DFT results

- RuSiO$_4$ (space group #51): r2SCAN meta-GGA total magnetic moment per atom 0.0 Bohr magnetons per atom
- La4Ni2Ru (space group I-42d): r2SCAN meta-GGA compression modulus 51 GPa
- tungsten rhenium carbide (WRe$_2$C$_2$) (space group #194), (10$\bar{1}$3) surface plane: r2SCAN meta-GGA γ$_{surf}$ 3.8 J/m2
- iron molybdenum fluoride (Fe$_3$Mo$_2$F$_{15}$) (space group #12): r²SCAN+U ΔE$_f$ -2.7 eV atom⁻¹
- Rb$_4$LiInSn$_3$ intermetallic (space group #9): r2SCAN meta-GGA total magnetic moment per atom 0.0 Bohr magnetons per atom
- GaMnGdSrO$_6$ (space group #4): r²SCAN+U theoretical density 6.95 g/cm³, E$_{compound}$ − E$_{competing}$ phases 20 meV per atom
- scandium aluminum chromium nitride (Sc$_3$AlCrN$_5$) (space group #8): r2SCAN meta-GGA maximum on-site magnetic moment 2.38 μ_B, saturation magnetisation μ_0M_s 0.00 T, magnitude of the spin polarization at the Fermi level 0.00 %, E(lowest non-FM order) − E(FM) -71 meV per magnetic atom
- Cs$_{15}$BiP$_4$O$_{16}$Se$_4$ (space group #1): r2SCAN meta-GGA V/N 28 Å3/atom
- thallium ruthenium oxide (TlRuO$_4$) (space group #2): r²SCAN+U V/N 12 Å3/atom
- wurtzite zinc(II) oxide: r²SCAN+rVV10 V/N 12 Å3/atom [experimental value: volume 11.90 Å³/atom (293 K, diffraction)]
- LaF$_3$ (lanthanum trifluoride) (space group #164): DD-RSH-CAM with spin-orbit coupling calculated lowest direct band-to-band transition energy minus band gap in DD-RSH-CAM 0.04 eV
- PBrO$_4$ (space group #82): r2SCAN meta-GGA ΔE$_f$ -1.1 eV atom⁻¹